trigonal FeBaTeO6 (P312, trigonal) was studied in r2SCAN meta-GGA, where its unit-cell edge length a equals 5.094 angstrom, its lattice parameter c equals 5.796 angstrom, its calculated density equals 5.312 g/cm3 and its mean distance to the closest neighbouring atom equals 1.984 angstrom.
tetragonal carbon disulfide (P4_2/mnm, tetragonal) (pressure: 2 GPa) was studied in rVV10, where its volume per atom equals 22.0 Å³ per atom.
Within DD-r2SCANH, trigonal Zn5MgS4Se2 (P3m1, trigonal) is found to have a calculated smallest valence-to-conduction band gap at the same k-point of 3.171 eV.
Within r2SCAN+D3(BJ), triclinic C8H12N4 (P-1, triclinic) (-2.4% [001] uniaxial strain) is found to have a volume per atom of 9.2 Å³ per atom. Measurements on unstrained C8H12N4 (P-1) find a volume of 9.86 Å³/atom (183 K, diffraction).
tetragonal Al4Ru5Nb (P4/mmm, tetragonal) (pressure: 5 GPa) was studied in DFT (PBEsol), where its volume per atom equals 13.4 Å³ per atom.
monoclinic tricalcium tungstate (P2_1/c, monoclinic) was studied in r2SCAN meta-GGA, where its smallest first-neighbour distance of tungsten equals 1.922 angstrom and its longest W–neighbour distance in the first coordination sphere equals 1.942 angstrom.
orthorhombic FeY2C (Immm, orthorhombic) (spin-unpolarized) was studied in r2SCAN-L, where its electronic DOS in a window of about ±0.4 eV centered on the Fermi energy equals 0.885 states/eV per atom.
Within DFT (PBEsol), tetragonal IrBaGe (P4/nmm, tetragonal) is found to have an E_form of -0.58 eV atom⁻¹.
Sc6AlGaO (P42/mmc) was studied in DFT (PBEsol), where its E_form equals -0.99 eV atom⁻¹.
Within rev-vdW-DF2, triclinic PtNbS2TeSe (P1, triclinic) is found to have an electronic DOS in a window of about ±0.4 eV centered on the Fermi energy of 0.531 states/eV per atom and an E_rel (reference: P1 ordering, 80% unlike pairs) of 19.76 meV per atom.
Within HSE06 hybrid DFT, cubic GaNaCs2Br6 (Fm-3m, cubic) (at the lattice parameters of Cs2NaInBr6) is found to have an average electron effective mass of 0.36 m_0.
Within DFT (PBEsol), orthorhombic PZT 50/50 (Pmm2, orthorhombic) (remark: without LO-TO splitting) is found to have a top zone-centre optical mode of 714 cm-1.
triclinic Au5AsS4 (P-1, triclinic) was studied in DFT (PBEsol), where its volume per atom equals 19.3 Å³ per atom.
Within DFT (PBEsol), rhombohedral Sr3Sb2O8 (R-3m, rhombohedral) (under biaxial strain of +2% in the (0001) plane, other dimensions fixed) (remark: doubtful) is found to have a harmonic mean of the directional hole effective masses of 2.832 m_0.
Within SCAN+rVV10, tetragonal Pb3HgS2SeTe (I4mm, tetragonal) (remark: doubtful: it includes the strain energy of another functional's geometry) is found to have an E_form of -0.40 eV atom⁻¹.
rhombohedral Ni2IrGe4 (R-3m, rhombohedral) was studied in PET-OMat-S (machine-learned potential), where its incompressibility equals 131 GPa.